Simulation summary

At the r2SCAN+rVV10 level, C8Si5Sn3 (P3m1) shows a lattice constant a of 2.997 Å, a lattice constant c of 26.94 Å, a density of 4.694 g/cm³, a mean distance to the nearest neighbour of 1.886 Å, a shortest distance from Si to its first shell of neighbours of 1.814 Å and a longest distance from Si to its first shell of neighbours of 1.905 Å. In experiments on SnO (P4/nmm), the volume is 17.46 Å³/atom (diffraction). According to optB88-vdW, tin monoxide (Pmn21) (remark: doubtful: it relaxed to a cell whose proportions differ from the given one's by over 8%) has a volume of 19.1 Å³ per atom. At the r2SCAN+rVV10 level, C10O10Tc2 (C2/c) shows a volume of 15.4 Å³ per atom. At the QSGW level, silicon monoselenide (Imma) shows a calculated smallest direct gap of 1.401 eV. At the HISS level, CoIn2Ni5 (I4/mmm) (remark: doubtful: the cell isn't fully relaxed) shows a bulk modulus of 104 GPa. At the HLE16 level, Cu2ZnSnS2Se2 (P1) shows a mean electron mass of 0.21 electron masses. At the B3LYP level, Ag5FI4 (I4/mmm) shows a calculated band gap of 1.66 eV. At the SevenNet-0 (machine-learned potential) level, Y2ScCu9 (R-3m) shows an elastic constant C44 of 21.77 GPa, a Poisson's ratio (Hill average) of 0.388, a longitudinal speed of sound in a polycrystal of 4.365 km/s, a transverse speed of sound in a polycrystal of 1.867 km/s and an elastic Debye temperature of 251.8 K.